DFT results

- MgMn2Rh3 in P4/mmm: vdW-DF2 electronic DOS in a window of about ±0.2 eV centered on the Fermi energy 0.928 states/eV per atom, electron spin polarization in an energy window around EF 66.21 %, largest atomic spin magnetic moment 3.491 Bohr magnetons
- La2PdAgO6 in R-3: DFT-PBEsol volume 13 Å3/atom
- TlAgMnSnI6 in R3: MS2 (remark: doubtful: it includes the strain energy of another functional's geometry) heat of formation -0.5 eV per atom
- PdNi2AgIn2 in Cmmm: LDA (VWN) electronic DOS in a window of about ±0.2 eV centered on the Fermi energy 0.588 states/eV per atom
- HfZrLiCuSn4 in Pmm2: MACE-MPA-0 (machine-learned potential) (remark: without LO-TO splitting) top zone-centre optical mode 434 cm⁻¹
- NbWFe2Co8 in P-4m2, (100) biaxial strain, ε = +0.75%: DFT-PBEsol electronic DOS in a window of about ±0.4 eV centered on the Fermi energy 1.305 states/eV per atom, electron spin polarization in an energy window around EF -50.37 %, largest atomic spin magnetic moment 2.633 Bohr magnetons, E(ε) − E(0) 1.652 meV/atom, average in-plane normal stress (+ tensile, − compressive) 3.100 GPa
- Y2Ni8SiGe in Immm, (001) biaxial strain, ε = +2%: DFT-r2SCAN volume 14 Å3/atom
- silver aluminum disulfide in Ama2: MS-PBEl volume 22 Å3/atom [observed: AgAlS2 (P3m1): volume 18.14 Å³/atom (diffraction)]
- La4Ag2PbGa in R-3m, +3.6% [11-20] uniaxial strain: MACE-MPA-0 (machine-learned potential) volume 29 Å3/atom
- Nb6C5N in P-31m, (0001) biaxial strain, ε = -1.5%: rSCAN electronic DOS in a window of about ±0.4 eV centered on the Fermi energy 0.419 states/eV per atom
- CsNaOsO4 in I-4, +2% [001] uniaxial strain: DFT-HSE06 average lateral strain -0.646 %
- Pt2Pd2GeSi3 in Pm: DFT-r2SCAN heat of formation -0.6 eV per atom